crystal, symmetry, case, method, result, measured
FeRh3O6, R3, "gap: G0W0, wavelength: 365, period: 100, width: 30, height: 150", "Meep, on r2SCAN+U with the gap of VASP's G0W0@r2SCAN", extinction ratio of the wire grid at 365 nm 25.6 dB; WGP transmission T (λ = 365 nm) 66 %, -
LiCuSn₂Te₂Se, "P6₃mc, no. 186", -, DFT-HSE06, average volume per atom 25.4 Å3/atom, -
ScCm₇Mo₆O₃₀, "R3̄, no. 148", -, r2SCAN+U, formation energy from the elements -2.71 eV atom⁻¹, -
GdYO₂Se, "P3m1, no. 156", -, DFT-r2SCAN, crystallographic density Dx 6.71 g cm⁻³; signed distance to the hull of all other phases (positive above) 2 meV/atom; crystal binding energy relative to isolated atoms 6.65 eV atom⁻¹, -
VWO₄, "C2/m, no. 12", -, DFT-r2SCAN, highest magnetic moment on any atom 1.39 μ_B; magnetisation μ0M 0.37 T; min(E_non-FM) − EFM 8 meV per magnetic atom, -
Pb₄Sn₂Ta₂O₁₃, "C222₁, no. 20", -, DFT-HSE06, computed band gap 2.62 eV, -
Ti₃O₄F, "Immm, no. 71", -, DFT-r2SCAN, ΔR between polarizations at 555 nm 82 points, -
DyPtAl(100) surface, "Pnma, no. 62", -, DFT-r2SCAN, specific surface energy 1.48 J/m², -
Sc₂TcAl(110) surface, "Fm3̄m, no. 225", -, DFT-r2SCAN, work function φ 3.75 eV, -
Cs2Cd3Te4, Ibam, -, r2SCAN+rVV10, "lightest principal electron mass 0.19 m0; electron effective mass in the heaviest direction 0.24 m0; m*_DOS,e 0.21 m0; splitting between the lowest and next conduction bands at the conduction band minimum 0.36 eV; closest approach in energy of the next band to the lowest conduction band in the vicinity of the CBM 0.25 eV; energy separation between the CBM and the opposite-spin conduction band edge 0.00 eV", -
Sc3As2Te, P63/mmc, spin-orbit: if heavy, "the Boltzmann equation for a metal (r2SCAN, scaled by Ziman's formula, with PBEsol's spin-orbit correction)", "Ziman resistivity ρe-ph at T = 77 K (r²SCAN plus SOC correction, if any) 2.35 μΩ-cm", -
molybdenum trioxide, "Pmc2₁, no. 26", -, DFT-r2SCAN, average volume per atom 13.7 Å3/atom, MoO3 (Pnma): volume = 12.69 Å³/atom (diffraction)
Cs3KSe4, Immm, -, r2SCAN+rVV10, formation energy from the elements -1.09 eV atom⁻¹, -
Ni2PdSn4, R-3m, spin-orbit: if heavy, "the Boltzmann equation for a metal (r2SCAN, scaled by Ziman's formula, with PBEsol's spin-orbit correction)", "Ziman resistivity ρe-ph at T = 77 K (r²SCAN plus SOC correction, if any) 1.45 μΩ-cm", -
ordered chalcopyrite zinc tin phosphide, -, -, DFT-HSE06, hole density-of-states effective mass (HSE06) 0.76 m0; HSE06 electron DOS mass 0.11 m0; Nv*K* for holes (HSE06) 1.9; smallest eigenvalue of the HSE06 hole effective mass tensor 0.47 m0; largest principal hole effective mass (HSE06) 0.51 m0; minimum vertical separation between the two highest valence bands near the VBM (HSE06) 0.01 eV, -
TaMoN, "P4/nmm, no. 129", -, DFT-PBEsol, "phonon-limited resistivity along the most conductive direction at room temperature, including spin-orbit coupling 8.34 μΩ-cm; maximum-to-minimum directional resistivity ratio including the spin-orbit interaction 6.19; phonon-limited resistivity at 77 K from the Ziman formula, including spin-orbit coupling 1.60 μΩ-cm; temperature coefficient of the phonon-limited resistivity at room temperature with spin-orbit coupling 0.387 % per K; Drude relaxation time at room temperature with spin-orbit coupling 13.8 fs; plasma frequency (PBEsol+SOC) 5.53 eV", -